Computed values

Measurements on Zr2Ni (I4/mcm) find a Young's modulus of 76.82 GPa (polycrystal, film, nanoindentation). We ran r2SCAN+rVV10 on CuAl2-type Zr2Ni and found that its shear modulus of elasticity is 19 GPa and its elastic modulus (E) is 54 GPa.
When monoclinic Y16CrSe15S16 (space group #8) is calculated with DFT-r2SCAN, the shear modulus of elasticity is 35 GPa and the elastic modulus (E) is 89 GPa.
When Rb2TaNiS4 (space group C2/c) is calculated with r2SCAN+rVV10, the shear modulus of elasticity is 11 GPa and the elastic modulus (E) is 28 GPa.
We ran DFT-r2SCAN on YScO2 (space group R-3m) and found that its shear modulus of elasticity is 57 GPa and its elastic modulus (E) is 148 GPa.
When orthorhombic Sc4As3S (space group #65) is calculated with r2SCAN+rVV10, the shear modulus of elasticity is 67 GPa and the elastic modulus (E) is 164 GPa.
When triclinic LiGeSbTe3 (space group #1) is calculated with r2SCAN+rVV10, the shear modulus of elasticity is 20 GPa and the elastic modulus (E) is 49 GPa.
When orthorhombic HfMnAs (space group #62) is calculated with DFT-r2SCAN, the shear modulus of elasticity is 76 GPa and the elastic modulus (E) is 192 GPa.
We ran DFT-r2SCAN on monoclinic Y3ZrN4 (space group #12) and found that its shear modulus of elasticity is 143 GPa and its elastic modulus (E) is 343 GPa.